Simulation summary

Formula; Space group; System; Functional; Remark; Result; measured
KNaHOCl; Pm; -; MACE-MPA-0 (machine-learned potential); -; "G_Hill 7.75 GPa; aggregate Young's modulus Y (VRH) 20.65 GPa; highest zone-center phonon frequency of the computed cell 3663 cm^-1; mixing energy relative to K2HOCl and Na2HOCl in the P21/m structure 1.487 meV/atom; Hill-averaged Poisson ratio 0.332; longitudinal sound velocity v_l (polycrystalline) 3.938 km/s"; -
BaAg2SnS4; I222; under uniaxial strain of -1.2% in the [010] direction; HSE06 hybrid DFT; without LO-TO splitting; highest optical phonon frequency at Γ 356 cm^-1; -
Ni5Pd; R32; -; r2SCAN meta-GGA; -; heat of formation 0.08 eV per atom; -
ordered SnS0.4Se0.4Te0.2; R3m; under biaxial strain of +2.4% in the (10-10) plane, other dimensions fixed; DFT (PBEsol); without LO-TO splitting; highest optical phonon frequency at Γ 201 cm^-1; -
Pb2AsI; R-3m; -; DFT (PBEsol); without LO-TO splitting; highest optical phonon frequency at Γ 134 cm^-1; -
GaBiIn2S6; Cm; -; HSE06+D3(BJ); -; heat of formation -0.67 eV per atom; -
HfWRuC; P-6m2; -; SevenNet-l3i5 (machine-learned potential); -; lowest q = 0 optical phonon frequency ν_opt (minus sign if imaginary) 45.38 cm^-1; -
hexagonal gallium mononitride; -; -; DFT-LDA; -; mean atomic volume 11.5 Å3/atom; volume 11.52 Å³/atom (diffraction)